First-principles data

crystal; symmetry; system; functional; result; measured
Cd3Hg4Te7; Cm; -; DFT-r2SCAN; "cell parameter a 33.14 Å; lattice parameter b 4.648 Å; unit-cell edge length c 6.563 Å"; -
Mg3Ta6O11; P-3m1; Se-on-O substitution (next to 4 Ta), 1 out of 22; DFT-r2SCAN; "cell parameter a 6.144 Å; unit-cell edge length c 7.504 Å; average nearest-neighbor distance at the 4-coordinate dopant site 2.458 Å; ΔV/V (per-atom volumes) 2.991 %"; -
La5AuSn2; Pbam; Sb-on-Sn substitution, 1 out of 8; DFT-r2SCAN; "cell parameter a 8.385 Å; lattice parameter b 12.99 Å; unit-cell edge length c 4.870 Å; average nearest-neighbor distance at the 9-coordinate dopant site 3.462 Å; ΔV/V (per-atom volumes) -0.180 %"; -
Mg4CuO5; I4/m; -; DFT-r2SCAN; "cell parameter a 6.660 Å; unit-cell edge length c 4.174 Å; volumetric mass density 4.318 g/cm³; mean NN distance 2.082 Å; avg. distance from Cu to its 6 NNs 2.124 Å"; -
Mg3Sc2SiO8; Cm; -; DFT-HSE06; "cell parameter a 16.58 Å; lattice parameter b 3.240 Å; unit-cell edge length c 5.714 Å; volumetric mass density 3.471 g/cm³; mean NN distance 1.887 Å; lattice angle β of the conventional cell 96.36 deg"; -
La2Cu4AlSn3; C222; Zn substituting for Sn (4-fold site), 1 in 9; DFT-r2SCAN; "cell parameter a 6.233 Å; lattice parameter b 6.226 Å; unit-cell edge length c 10.52 Å; average nearest-neighbor distance at the 4-coordinate dopant site 2.481 Å; ΔV/V (per-atom volumes) -1.196 %"; -
rhombohedral LaGaO3; R-3c; Gd-on-La substitution, 1 out of 8; DFT-PBEsol; "cell parameter a 5.515 Å; unit-cell edge length c 13.23 Å; average nearest-neighbor distance at the 3-coordinate dopant site 2.310 Å; ΔV/V (per-atom volumes) -0.578 %"; -
Ga2Se3; C2/m; Pb-on-Ga substitution (4-fold site), 1 out of 12; r2SCAN+D3(BJ); "cell parameter a 13.75 Å; lattice parameter b 3.693 Å; unit-cell edge length c 10.23 Å; average nearest-neighbor distance at the 4-coordinate dopant site 2.978 Å; ΔV/V (per-atom volumes) 2.494 %"; -
FeSi2; Cmce; Be-on-Si substitution (site 1 of 2), 3.12% Be doping; DFT-r2SCAN; "cell parameter a 9.803 Å; lattice parameter b 7.705 Å; unit-cell edge length c 7.742 Å; average nearest-neighbor distance at the 9-coordinate dopant site 2.405 Å; ΔV/V (per-atom volumes) -0.290 %"; -
ScRhZn4; F-43m; Ti-on-Sc substitution, 1 out of 4; DFT-r2SCAN; "cell parameter a 6.987 Å; average nearest-neighbor distance at the 16-coordinate dopant site 2.911 Å; ΔV/V (per-atom volumes) -0.864 %"; -
CrAg3Se4; P-43m; Zn substituting for Ag, 1 in 12; DFT-r2SCAN; "cell parameter a 6.177 Å; average nearest-neighbor distance at the 4-coordinate dopant site 2.444 Å; ΔV/V (per-atom volumes) -1.593 %"; -
hcp Ag; -; -; DFT-r2SCAN; "cell parameter a 2.903 Å; unit-cell edge length c 4.753 Å; volumetric mass density 10.33 g/cm³; mean NN distance 2.903 Å; minimum interatomic distance 2.903 Å"; "a = 2.93, c = 4.79 Å (diffraction); Ag (Fm-3m): density = 10.5 g/cm³ (pure)"
Ge3SiC4; Pm; Ga-on-Si substitution, 1 out of 4; DFT-r2SCAN; "cell parameter a 4.626 Å; lattice parameter b 2.860 Å; unit-cell edge length c 7.491 Å; ⟨dNN⟩ at the dopant site 2.058 Å; ΔV/V (per-atom volumes) 1.447 %"; -
CoNiGe4; Fmmm; Si-on-Ge substitution, 1 out of 16; DFT-PBEsol; "cell parameter a 8.060 Å; lattice parameter b 8.091 Å; unit-cell edge length c 10.16 Å; average nearest-neighbor distance at the 13-coordinate dopant site 2.756 Å; ΔV/V (per-atom volumes) -0.828 %"; -
NbSe2; P-6m2; -; rVV10; "cell parameter a 3.511 Å; unit-cell edge length c 25.43 Å"; a = 3.449, c = 25.19 Å (layered hexagonal)
Mg6AuBi2; P-62m; -; DFT-r2SCAN; "cell parameter a 7.635 Å; unit-cell edge length c 4.163 Å"; -
YNpSb2; P4/mmm; -; DFT-PBEsol; "cell parameter a 4.326 Å; unit-cell edge length c 6.100 Å"; -
Sn3Ge4S3Te4; Cm; As-on-Te substitution (site 1 of 4), 8.33% As doping; DFT-r2SCAN; "cell parameter a 7.794 Å; lattice parameter b 4.151 Å; unit-cell edge length c 23.78 Å; average nearest-neighbor distance at the 6-coordinate dopant site 2.841 Å; ΔV/V (per-atom volumes) -1.213 %"; -
Ba3ZnN2O; P4/mmm; -; DFT-r2SCAN; "cell parameter a 4.107 Å; unit-cell edge length c 9.166 Å"; -
HfTi2Pt4Sb4; I-42m; Ta substituting for Ti, 1 in 8; DFT-r2SCAN; "cell parameter a 6.274 Å; unit-cell edge length c 12.29 Å; average nearest-neighbor distance at the 4-coordinate dopant site 2.629 Å; ΔV/V (per-atom volumes) 0.359 %"; -
KLaTi2O6; P4/mmm; N substituting for O (site 3 of 3), 4.17% N; DFT-PBEsol; "cell parameter a 3.890 Å; unit-cell edge length c 7.835 Å; average nearest-neighbor distance at the 2-coordinate dopant site 1.923 Å; ΔV/V (per-atom volumes) 0.573 %"; -
PtPd12Bi3; P4/mmm; -; DFT-r2SCAN; "cell parameter a 4.049 Å; unit-cell edge length c 16.26 Å"; -
trirutile-type NiTa2O6; -; P-on-Ni substitution, 1 out of 4; DFT-r2SCAN; "cell parameter a 4.759 Å; unit-cell edge length c 9.150 Å; average nearest-neighbor distance at the 6-coordinate dopant site 2.134 Å; ΔV/V (per-atom volumes) 2.067 %"; -
C11b Ti2Pd; -; vanadium-on-Pd substitution, 1 out of 9; DFT-r2SCAN; "cell parameter a 3.096 Å; unit-cell edge length c 9.988 Å; average nearest-neighbor distance at the 8-coordinate dopant site 2.743 Å; ΔV/V (per-atom volumes) 0.194 %"; -
InGa5N5As; Cm; Sn-on-Ga substitution (site 2 of 5), 1 out of 15; DFT-r2SCAN; "cell parameter a 12.66 Å; lattice parameter b 3.408 Å; unit-cell edge length c 8.079 Å; average nearest-neighbor distance at the 3-coordinate dopant site 2.172 Å; ΔV/V (per-atom volumes) 2.064 %"; -
HfIrRh2; P4/mmm; Pt-on-Rh substitution, 1 out of 16; DFT-r2SCAN; "cell parameter a 3.923 Å; unit-cell edge length c 3.939 Å; average nearest-neighbor distance at the 12-coordinate dopant site 2.790 Å; ΔV/V (per-atom volumes) 0.250 %"; -
LiLaPtSn; F-43m; Pd-on-Pt substitution, 1 out of 8; DFT-r2SCAN; "cell parameter a 6.948 Å; average nearest-neighbor distance at the 8-coordinate dopant site 3.008 Å; ΔV/V (per-atom volumes) 0.074 %"; -
CdZnTe2; P1; Al-on-Zn substitution (site 1 of 3), 1 out of 6; DFT-r2SCAN; "cell parameter a 4.568 Å; lattice parameter b 7.303 Å; unit-cell edge length c 11.79 Å; average nearest-neighbor distance at the 4-coordinate dopant site 2.692 Å; ΔV/V (per-atom volumes) 1.190 %"; -
ScAl2Si; I-4m2; -; DFT-r2SCAN; "cell parameter a 3.888 Å; unit-cell edge length c 8.668 Å"; -
Ti3Mo2Si3; Amm2; -; DFT-r2SCAN; "cell parameter a 5.029 Å; lattice parameter b 12.64 Å; unit-cell edge length c 7.421 Å"; -
SrZnO2; P3121; P-on-O substitution, 1 out of 18; DFT-r2SCAN; "cell parameter a 5.695 Å; unit-cell edge length c 6.532 Å; average nearest-neighbor distance at the 2-coordinate dopant site 2.316 Å; ΔV/V (per-atom volumes) 2.055 %"; -
PbTiO3; P21/m; Bi-on-Pb substitution, 1 out of 6; DFT-HSE06; "cell parameter a 6.188 Å; lattice parameter b 3.832 Å; unit-cell edge length c 6.956 Å; average nearest-neighbor distance at the 5-coordinate dopant site 2.472 Å; ΔV/V (per-atom volumes) 1.113 %"; -